We ran PBE+D3(BJ) on the neutral point defect F_i in Al1 Cu2 Ga1 S4 [P-3m1] (32 atoms per supercell) and found that its computed largest eigenvalue gap in the neighborhood of the Fermi level is 0.735 eV and its computed energy gap between occupied and unoccupied states is 0.000 eV. We ran hybrid DFT (HSE06) on the (11-20) surface of C2 Si1 Zr1 [R3m] (d_slab = 4.9 Å) and found that its E_vac − E_CBM is 3.39 eV. We ran SevenNet-0 (machine-learned potential) on Al2 Ga1 O6 Sc1 [R3] and found that its atomic volume is 9.8 Å³ per atom. When Sc4Ga3AlN8 [Cm] is calculated with DFT (PBEsol), the mean nearest-neighbour (NN) distance of gallium for a coordination number of 6 is 2.144 Å. When the point defect Bi_Zn (site 1 of 3) in Be1 O2 Zn1 [P3m1] (1 of 12 replaced) is calculated with DFT (LDA) (remark: doubtful), the total spin magnetic moment of the cell is 0.000 μB and the maximum spin magnetic moment on a single atom is 0.000 μB. When the (110) surface of BC2N [P2221] (7.7 Å film) is calculated with DFT (PBE), the E_vac − E_CBM is 4.59 eV. We ran r2SCAN+D3(BJ) on the point defect Sb_Se in Mo2 S2 Se1 Te1 [P3m1] (1 of 4 replaced) and found that its substitution energy E_sub is 1.80 eV. We ran DFT (PBE) on a (001)-oriented film of manganese aluminum germanide (roughly 12 Å in thickness, outermost Al sites occupied by Ga) and found that its work function is 4.74 eV. We ran PET-OMat-S (machine-learned potential) on the neutral point defect Ag_Mg in Ag2 Mg1 [Cmcm] (36-site supercell, μ_Mg at the Mg-rich limit) and found that its E_f is 0.81 eV. When the neutral point defect Se_Pt in Pt1 Se1 Te1 [P3m1] (27 atoms per supercell) is calculated with DFT (r2SCAN), the electronic density of states near the Fermi level (within about 0.4 eV) is 0.277 states/eV per atom. When a (110) film of MgAu (about 9 Å thick, with Cd for the outermost Mg) is calculated with PBE+D3, the electronic density of states near the Fermi level (within about 0.2 eV) is 0.334 states/eV per atom. We ran DFT (PBE) on N2 Sc1 Ti1 [P4/mmm] (remark: doubtful: it includes the strain energy of another functional's geometry) and found that its TiN–ScN mixing energy (Fm-3m endmembers as reference) is 25.42 meV per atom. We ran DFT (r2SCAN) on the point defect Pb_Ga in CuAu-type In0.5Ga0.5As (1 of 8 replaced) and found that its lattice parameter a is 4.200 Å, its c-axis lattice parameter is 5.958 Å, its mean dopant-site bond length (CN = 4) is 2.782 Å and its volume change per atom is 2.960 %. When the (001) surface of FeB-type hafnium monosilicide (d_slab = 15.6 Å) is calculated with WC (remark: doubtful: it includes the strain energy of another functional's geometry), the surface energy γ is 2.61 J/m2. When Al3 Ga1 Lu4 O12 [R3] is calculated with DFT (PBE), the mh* (harmonic average over directions) is 1.671 m_e and the LuAlO3–LuGaO3 mixing energy (R32 endmembers as reference) is -0.241 meV per atom. We ran SevenNet-0 (machine-learned potential) on the (10-10) surface of Pb1 Sc2 [P63/mmc] (d_slab = 17.8 Å) and found that its surface energy γ is 1.05 J/m2. We ran DFT (PBE) on Ge1 Si1 Zr1 [Fdd2] and found that its formation enthalpy is -0.54 eV per atom. When the (100) surface of Mn1 Si4 V1 [C2/m] (d_slab = 7.5 Å) is calculated with DFT (PBEsol) (remark: doubtful), the computed VBM–CBM gap is 0.00 eV. We ran DFT (PBE) on Mn2 Ni1 Pt1 [I4/mmm] (remark: not the ground state; doubtful) and found that its formation enthalpy is -0.20 eV per atom. We ran PET-OMAD-S (machine-learned potential) on ZnGaAl [R-3m] and found that its formation enthalpy is 0.05 eV per atom. We ran DFT (PBEsol) on the (110) surface of 3C-SiC [F-43m] (15.4 Å film, hydrogen-capped) and found that its E_vac − E_CBM is 3.47 eV. When the (001) surface of monoclinic hafnia (d_slab = 10.3 Å) is calculated with HSE06@PBE, the computed VBM–CBM gap is 5.53 eV. Experiment gives bulk HfO2 (monoclinic, P21/c) a band gap of 5.8 eV. When the (10-10) surface of NiAs-type MoN [P63/mmc] (7.5 Å film) is calculated with DFT (PBE), the computed VBM–CBM gap is 0.00 eV. As measured, bulk MoN (P63mc) has a band gap of 0 eV (a metal, no gap). We ran DFT (PBE) on the (001) surface of Re1 S1 Te1 [F-43m] (d_slab = 15.3 Å) and found that its mean NN distance is 2.488 Å, its height difference between the highest and lowest nuclei in the film is 13.44 Å and its separation of the closest pair of atoms is 2.284 Å. We ran r2SCAN+rVV10 on the (110) surface of zinc blende aluminium phosphide [F-43m] (d_slab = 9.7 Å) and found that its E_vac − E_CBM is 4.62 eV. When a sheet of Bi2Sb2SeS3Te2 is calculated with DFT (PBEsol), the mean NN distance is 2.771 Å, the height difference Δz between the highest and lowest atoms is 7.329 Å, the lattice parameter a is 8.146 Å, the unit-cell edge length b is 14.10 Å, the mean nearest-neighbour (NN) distance of selenium for a coordination number of 3 is 2.834 Å and the mean nearest-neighbour (NN) distance of sulfur for a coordination number of 3 is 2.707 Å. We ran PBE+D3(BJ) on Cd3Te2Se [Cm] and found that its formation enthalpy is -0.40 eV per atom. When the point defect Ti_Y in In1 N3 Sc1 Y1 [P3m1] (1 of 4 replaced) is calculated with PET-OMAD-S (machine-learned potential), the substitution energy E_sub is 0.51 eV. We ran DFT (r2SCAN) on ordered Al0.25In0.75Sb [P-43m] and found that its InSb–AlSb mixing energy (F-43m endmembers as reference) is 5.958 meV per atom. When the point defect Te_Sb in CuPt-ordered GaAs0.5Sb0.5 (1 of 7 replaced) is calculated with DFT (PBEsol), the electronic density of states near the Fermi level (within about 0.4 eV) is 0.127 states/eV per atom. We ran PET-MAD-S 1.6+D3(BJ) (machine-learned potential) on the (10-10) surface of hexagonal lithium zinc antimonide (d_slab = 11.6 Å) and found that its surface energy γ is 1.19 J/m2. When the neutral point defect V_Si (next to 4 Hf and 4 Si) in C49 hafnium disilicide [Cmcm] (30-site supercell, μ_Si at the Si-rich limit) is calculated with PET-OMat-S (machine-learned potential), the E_f is 1.53 eV.